{"compound": "Bi1 I1 Se1", "space_group": "Pnma, no. 62", "method": "HSE06+D3", "volume per atom [Å3/atom]": 30, "experimental value": "volume = 32.34 Å³/atom (293 K, diffraction)"}
{"compound": "CdCl2-type NiCl2", "space_group": "R-3m, no. 166", "method": "r²SCAN+U+rVV10", "volume per atom [Å3/atom]": 20, "experimental value": "volume = 20.31 Å³/atom (diffraction)"}
{"compound": "KTP-type RbTiO(PO4)", "method": "B3LYP", "volume per atom [Å3/atom]": 14, "experimental value": "volume = 14.00 Å³/atom (diffraction)"}
{"compound": "Cd1 Ge2 O1 S6 Sr2", "space_group": "P-42_1m, no. 113", "method": "r2SCAN", "volume per atom [Å3/atom]": 24}
{"compound": "Ba2 In1 Se5 Sm1", "space_group": "Cmc2_1, no. 36", "method": "LAK", "volume per atom [Å3/atom]": 32, "experimental value": "volume = 29.67 Å³/atom (153 K, diffraction)"}
{"compound": "Rh2 Sn1 V1", "space_group": "I4/mmm, no. 139", "method": "OFR2", "volume per atom [Å3/atom]": 15, "experimental value": "volume = 15.04 Å³/atom (diffraction)"}
{"compound": "rock-salt YbP", "method": "RPBE", "volume per atom [Å3/atom]": 23, "experimental value": "volume = 21.39 Å³/atom (diffraction)"}
{"compound": "alpha-Cd3P2", "space_group": "P4_2/nmc, no. 137", "method": "revPBE", "volume per atom [Å3/atom]": 25, "experimental value": "Cd3P2 (Pn-3m): volume = 22.25 Å³/atom (diffraction)"}